Within DFT (PBEsol), CuPd5Ti2 (space group I4/mmm) (remark: doubtful: the cell and its end members may not have kept one structure) is found to have an energy relative to the composition-weighted average of TiPd3 and TiCu3 in their Pm-3m forms of 4.308 meV atom⁻¹.

Hf2Ti2N4SO (space group Amm2) was studied in SevenNet-0 (machine-learned potential), where its cell volume per atom equals 17.2 Å^3/atom.

Within hybrid DFT (HSE06), RuSn2 (space group I4/mcm) (+1.6% biaxial strain in the (100) plane) is found to have a computed band gap of 0.00 eV.

CdMgSSe (space group P-4m2) was studied in DFT (r2SCAN), where its cell volume per atom equals 25.7 Å^3/atom.

Within PET-MAD-S 1.6+D3(BJ) (machine-learned potential), diantimony triselenide (Sb2Se3) (space group C2/m) is found to have a cell volume per atom of 27.1 Å^3/atom. In experiments on Sb2Se3 (Pnma), the volume is 26.92 Å³/atom (diffraction).

Au3CdZr2 (space group P4/mmm) was studied in DFT (r2SCAN), where its density of electronic states g(E) within roughly 0.2 eV on either side of the Fermi level equals 0.706 states/eV per atom, its free-carrier plasma energy averaged over all directions equals 5.610 eV, its ωp (basal plane) equals 6.244 eV, its ρ × λ (directional average) equals 9.855 10⁻¹⁶ Ω m², its ab-plane ρ × λ equals 7.663 10⁻¹⁶ Ω m² and its out-of-plane (c-axis) ρλ product equals 23.02 10⁻¹⁶ Ω m².

Cu2CdIn2Se3S2 (space group Cm) was studied in PET-OMAD-S (machine-learned potential), where its lowest Γ-point phonon frequency excluding acoustic modes (imaginary reported as negative) equals 35.90 cm^-1.

Within DFT (PBEsol), Ba2NiO6Sb (space group Fm-3m) (remark: doubtful: the average over energy may be far from the value at the Fermi level itself, and can even change the other way) is found to have a density of electronic states g(E) within roughly 0.4 eV on either side of the Fermi level of 0.393 states/eV per atom.